Calculated properties

Compound, Symmetry, Case, Theory, Remark, Computed band gap [eV], experiment
monoclinic hafnium(IV) oxide (001) surface, -, 10.3 Å slab, BLYP, -, 3.85, "bulk HfO2 (monoclinic, P21/c): band gap = 5.8 eV"
YSc5N6 (100) surface, No. 12, 13.8 Å slab, DFT-PBE, doubtful: the gap is so narrow that the bands may be crossed or inverted, 0.05, -
MgHgTe2 (11-20) surface, No. 160, 4.6 Å slab, HSE06@PBE, -, 2.64, -
Ga2TeS, -, two-dimensional crystal, DFT-PBE, -, 0.94, -
ZrTiNbN3, Imm2, "(010) surface, 8.8 Å film", DFT-PBEsol, -, 0.00, -
rock-salt aluminium nitride (110) surface, -, 21.5 Å slab, DFT-HSE06, -, 2.42, "bulk AlN (phase not stated): band gap = 6.2 eV (extrapolated to 0 K, Varshni fit)"
zinc-blende gallium mononitride, No. 216, -, DFT-PBE, -, 1.89, "band gap = 3.24 eV (zincblende, 300 K, direct)"
BaPb3, No. 166, -, MS2, -, 0.00, "band gap = 0 eV (a metal, no gap)"
indium monophosphide (InP), No. 129, "two-dimensional crystal, 4-layer slab", LDA (VWN), -, 0.00, "bulk InP (zinc blende, F-43m): band gap = 1.34 eV (300 K)"
Be2Zn4S3Se3, No. 8, -, DFT-PBEsol, -, 2.14, -
wurtzite indium monoantimonide (11-20) surface, No. 186, 4.7 Å slab, PW91, -, 1.45, "bulk InSb (ZnS type, F-43m): band gap = 0.17 eV (298 K)"
GeTiO4, No. 150, -, PBEsol0, -, 6.28, -
cobalt metal (Co), -, "slab model of the (111) surface, approximately 8 Å thick, with Ru on the outermost Co sites", DFT-PBE, -, 0.00, -
TiH2, -, "(110) film, about 8 Å thick, with Lu for the outermost Ti", revPBE, -, 0.00, -
body-centered tetragonal indium metal (001) surface, -, 4.5 Å slab, DFT-PBEsol, -, 0.00, "bulk In (I4/mmm): band gap = 0 eV (a metal, no gap)"
GePbN2O, No. 8, -, DFT-PBEsol, -, 0.46, -